According to PBEsol, ZnNiNa₂O₄ (space group P2/m) (-2.4% uniaxial strain along [100]) (remark: without LO-TO splitting) has a highest zone-center phonon frequency of 533 cm⁻¹.
At the PET-OMAD-S (machine-learned potential) level, Cd₃SnSeTe₃ (space group R3m) (remark: without LO-TO splitting) shows a highest zone-center phonon frequency of 142 cm⁻¹.
At the r2SCAN level, AlFe₆Ge (space group P4/mmm) (remark: without LO-TO splitting) shows a highest zone-center phonon frequency of 358 cm⁻¹.
At the SevenNet-0 (machine-learned potential) level, CuAl4Si (space group I41/amd) (remark: without LO-TO splitting) shows a highest zone-center phonon frequency of 315 cm⁻¹.
As measured, WS2 (P63/mmc) has a highest zone-centre phonon of 438 cm⁻¹ (at 300 K, by infrared reflectance, on a pressed pellet). At the rVV10 level, 3R-WS₂ (-1.6% uniaxial strain along [1-100]) (remark: without LO-TO splitting) shows a highest zone-center phonon frequency of 415 cm⁻¹.
At the MACE-MPA-0 (machine-learned potential) level, NbTi₃C₂ (space group R-3m) (remark: without LO-TO splitting) shows a highest zone-center phonon frequency of 626 cm⁻¹.
At the r2SCAN level, EuCoGe3 (space group I4mm) (remark: without LO-TO splitting) shows a highest zone-center phonon frequency of 290 cm⁻¹.
According to PET-MAD-S 1.6 (machine-learned potential), FeB-type HfSi (space group Pnma) (+2.25% shear strain between [010] and [100]) (remark: without LO-TO splitting) has a highest zone-center phonon frequency of 420 cm⁻¹.
According to SevenNet-l3i5 (machine-learned potential), InBiO4 (space group Cmmm) (remark: without LO-TO splitting) has a highest zone-center phonon frequency of 601 cm⁻¹.
At the HSE06 level, ordered Mg₀.₅Zn₀.₅Lu (space group P4/mmm) (remark: without LO-TO splitting) shows a highest zone-center phonon frequency of 219 cm⁻¹.
According to optB88-vdW, NbPSe (space group Immm) (remark: without LO-TO splitting) has a highest zone-center phonon frequency of 339 cm⁻¹.
At the r2SCAN level, GaAl2B2N5 (space group R3m) (remark: without LO-TO splitting) shows a highest zone-center phonon frequency of 1199 cm⁻¹.
At the PET-OMat-S (machine-learned potential) level, Al₅IrTi₂ (space group C222) (remark: without LO-TO splitting) shows a highest zone-center phonon frequency of 366 cm⁻¹.
According to r2SCAN, In4GaSb3As2 (space group R3m) (remark: without LO-TO splitting) has a highest zone-center phonon frequency of 243 cm⁻¹.
At the r2SCAN level, Al₂GaAs₂Sb (space group Imm2) (remark: without LO-TO splitting) shows a highest zone-center phonon frequency of 353 cm⁻¹.
At the HSE06 level, Au₄La (space group I4/mmm) (remark: without LO-TO splitting) shows a highest zone-center phonon frequency of 164 cm⁻¹.
At the SOGGA11 level, ordered In₀.₈Ga₀.₂N (space group Imm2) (remark: without LO-TO splitting) shows a highest zone-center phonon frequency of 618 cm⁻¹.
At the MACE-MPA-0 (machine-learned potential) level, CuHfSc₂ (space group P4/mmm) (remark: without LO-TO splitting) shows a highest zone-center phonon frequency of 171 cm⁻¹.
According to PBEsol, NiPtSi (space group P3m1) (remark: without LO-TO splitting) has a highest zone-center phonon frequency of 386 cm⁻¹.
At the r2SCAN level, LuYKF₇ (space group Amm2) (remark: without LO-TO splitting) shows a highest zone-center phonon frequency of 527 cm⁻¹.
At the PBEsol level, Ag₃SeF (space group R3) (on the lattice of Ag3SF) (remark: without LO-TO splitting) shows a highest zone-center phonon frequency of 298 cm⁻¹.
At the PET-OMAD-S (machine-learned potential) level, Sn₂PbZnP₃Sb (space group P1) (+1% biaxial strain in the (100) plane) (remark: without LO-TO splitting) shows a highest zone-center phonon frequency of 323 cm⁻¹.
According to HSE06, WHf₂ (space group I4/mmm) (remark: without LO-TO splitting) has a highest zone-center phonon frequency of 150 cm⁻¹.
At the PET-OMat-S (machine-learned potential) level, beta-MnB (-2% biaxial strain in the (100) plane) (remark: without LO-TO splitting) shows a highest zone-center phonon frequency of 792 cm⁻¹.